DFT results

[r2SCAN] alpha-tungsten trioxide (P4/ncc), (001) in-plane biaxial strain of +2.4%: lattice constant a = 5.346 Å, lattice constant c = 7.877 Å, density = 6.841 g/cm³, mean distance to the nearest neighbour = 1.825 Å, shortest distance from W to its first shell of neighbours = 1.744 Å, longest distance from W to its first shell of neighbours = 1.906 Å; vs experiment: unstrained WO3 (P21/c): density 7.3 g/cm³; unstrained WO3 (P4/ncc): a = 5.288, c = 7.863 Å (diffraction)
[LDA] PbSi3C2Ge2 (P3m1): energy of formation = 0.27 eV/atom